First-principles data

Mg<sub>4</sub>PbSiO<sub>8</sub> in P3m1 by PET-OMAD-S+D3(BJ) (machine-learned potential) (remark: without LO-TO splitting) → highest phonon wavenumber at q = 0 (without LO–TO splitting) 886 cm^-1
YAuSi in P6<sub>3</sub>mc by HSEsol → wavenumber of the lowest-lying optical phonon at the Brillouin zone centre (negative if imaginary) 75.78 cm^-1
Si<sub>3</sub>Ge<sub>2</sub>Sn in Imm2 by PET-OMat-S (machine-learned potential) → wavenumber of the lowest-lying optical phonon at the Brillouin zone centre (negative if imaginary) 72.04 cm^-1
Nb<sub>6</sub>Pt<sub>3</sub>CuNi<sub>2</sub> in C2/m by r²SCAN → formation energy per atom -0.40 eV atom⁻¹
Ti<sub>4</sub>NbCo in P4/mmm, shear strain of +4.5% between the [001] and [100] directions by HSEsol → total magnetic moment per atom 0.09 μB per atom
ZrNbSb in I4/mmm, +2% biaxial strain in the (100) plane by OFR2 → volume per atom 21.0 Å³ per atom
SnB2TiO6 in R-3, -1.6% biaxial strain in the (11-20) plane by r²SCAN → total energy per atom referenced to zero strain 4.228 meV per atom, avg. in-plane stress (+ = tension) -3.883 GPa
InGaSe<sub>2</sub>I<sub>2</sub> in Cm, (010) in-plane biaxial strain of -0.75% by HSE06+D3(BJ) → calculated lowest direct band-gap energy E<sub>dir</sub> 1.974 eV, total energy per atom referenced to zero strain 0.449 meV per atom, avg. in-plane stress (+ = tension) -0.317 GPa
Sc<sub>2</sub>HfLi in P4/mmm by MACE-MPA-0 (machine-learned potential) → volume per atom 22.6 Å³ per atom
CdHgSeTe in Pm by MS2 (remark: doubtful: it includes the strain energy of another functional's geometry) → formation energy per atom -0.31 eV atom⁻¹
Mg2Zn3CdSe4Te2 in P1 by r²SCAN → volume per atom 26.9 Å³ per atom
TiCoPtAl in I-4m2 by HSE → D(E) averaged from about 0.2 eV below to about 0.2 eV above E<sub>F</sub> 0.095 states/eV per atom, modulus of rigidity (Hill average) 106.7 GPa, E<sub>Hill</sub> 273.4 GPa, elastic constant C<sub>11</sub> 300.5 GPa, elastic constant C<sub>12</sub> 157.9 GPa, elastic constant C<sub>13</sub> 152.1 GPa
ordered Mg<sub>0.5</sub>Zn<sub>0.5</sub>O in I4<sub>1</sub>/amd by WC → volume per atom 9.6 Å³ per atom
ZnIn<sub>4</sub>N<sub>4</sub>S in R3m, (0001) in-plane biaxial strain of +2% by BEEF-vdW → total energy per atom referenced to zero strain 8.912 meV per atom, avg. in-plane stress (+ = tension) 4.136 GPa
GaAlSe<sub>3</sub> in Cc by DFT-LDA → electron band mass 0.17 m0
CaAgCuSi2 in I-4m2 by DFT-LDA → K<sub>0</sub> 102 GPa
Mn<sub>2</sub>BiS in R-3m by GGA-PBEsol → wavenumber of the lowest-lying optical phonon at the Brillouin zone centre (negative if imaginary) 92.08 cm^-1
ScInZnSe3 in Cmcm, -1% biaxial strain in the (010) plane by GGA-PBEsol → volume per atom 23.1 Å³ per atom
WNi<sub>2</sub>Ag in P4/mmm by r²SCAN+rVV10 → formation energy per atom 0.15 eV atom⁻¹
PdPt<sub>3</sub>Ge<sub>4</sub> in Pm by PET-MAD-S 1.6 (machine-learned potential) → volume per atom 16.4 Å³ per atom
RbCoSe<sub>2</sub> in I-4m2 by WC → D(E) averaged from about 0.2 eV below to about 0.2 eV above E<sub>F</sub> 0.925 states/eV per atom
zinc sulphide in P3m1, shear strain of +3.6% between the [0001] and [1-100] directions by LC-ωPBE → calculated lowest direct band-gap energy E<sub>dir</sub> 8.334 eV [measured: ZnS (sphalerite, F-43m): band gap 3.8 eV (p-type)]
tetragonal SiS2 in I-42d, -1.6% biaxial strain in the (110) plane by HSE → calculated band gap 4.15 eV
molybdenum(VI) oxide-II, +4.5% equibiaxial strain in (001), other strain components zero by GLLB-SC → calculated lowest direct band-gap energy E<sub>dir</sub> 4.785 eV [measured: MoO3 (orthorhombic alpha-MoO3, Pnma): smallest direct gap 3.2 eV (nanostructure, diffuse reflectance spectroscopy)]
K2SnBrI3 in Immm by r²SCAN → wavenumber of the lowest-lying optical phonon at the Brillouin zone centre (negative if imaginary) -44.86 cm^-1
CrB-type calcium monosilicide in Cmcm, -3% strain applied along the [100] axis by r²SCAN → distance from Si to its farthest first-shell neighbor 2.446 angstrom, strain averaged over the two transverse directions 0.695 %
SrHN in I4mm by AFQMC → cohesive energy per atom 3.720 eV atom⁻¹
Ni3PdAg in C2/c by HSE (remark: doubtful: the cell isn't fully relaxed) → volume per atom 13.9 Å³ per atom
InGa<sub>2</sub>B<sub>2</sub>As<sub>5</sub> in Imm2 by HLE16 → electron band mass 0.07 m0
VPtAl<sub>2</sub> in P4/mmm by PET-OMAD-S (machine-learned potential) → elastic constant C<sub>44</sub> 99.37 GPa, ν<sub>H</sub> 0.308, speed of sound (longitudinal, polycrystalline) 5.467 km/s, v<sub>t</sub> (polycrystal) 2.877 km/s, θ<sub>D</sub>^el 396.7 K
BaMg in Pm-3m by r²SCAN → calculated band gap 0.00 eV
CaRuIrAs2 in I-4m2 by OFR2 → D(E) averaged from about 0.2 eV below to about 0.2 eV above E<sub>F</sub> 0.373 states/eV per atom